Computed values

| Formula | Space group | Case | experiment | Method | Remark | Result |
|---|---|---|---|---|---|---|
| CoFe3N4 | Amm2 | - | - | MACE-MPA-0 (machine-learned potential) | - | volume 9.7 Å³/atom |
| thortveitite-type In<sub>2</sub>Ge<sub>2</sub>O<sub>7</sub> | - | - | volume = 12.73 Å³/atom (300 K, diffraction) | DFT (PBEsol) | - | volume 13.0 Å³/atom |
| Hf1 O6 Sn2 | P-31m | - | - | DFT (r2SCAN) | - | elastic constant C33 250.3 GPa; elastic constant C44 143.9 GPa; Poisson's ratio (Hill average) 0.279; longitudinal speed of sound in a polycrystal 6.736 km/s; transverse speed of sound in a polycrystal 3.729 km/s; elastic Debye temperature 539.4 K |
| Cu2 Ni1 Sn1 | P4/mmm | - | Cu2 Ni1 Sn1 (alloy, Fm-3m): formation enthalpy = -56.39 kJ/mol (298 K, tin solution drop calorimetry) | DFT (r2SCAN) | - | formation energy 0.00 eV/atom |
| CaCl3Rb | No. 127 | on the lattice of RbSrCl3 | - | BEEF-vdW | - | electron effective mass 0.45 m_e |
| RbLiMgSe2 | I-4m2 | - | - | DFT (LDA) | doubtful: it includes the strain energy of another functional's geometry | formation energy -1.31 eV/atom |
| B4 Cr1 Nb4 Os1 | P4/m | - | - | PBEsol+SOC | - | density of states within about 0.2 eV of the Fermi level 0.493 states/eV per atom |
| Ga4 In2 S3 Se2 Te1 | Cm | sheared by +4.5% between the [010] and [001] axes | - | r2SCAN+D3(BJ) | - | electron effective mass 0.27 m_e |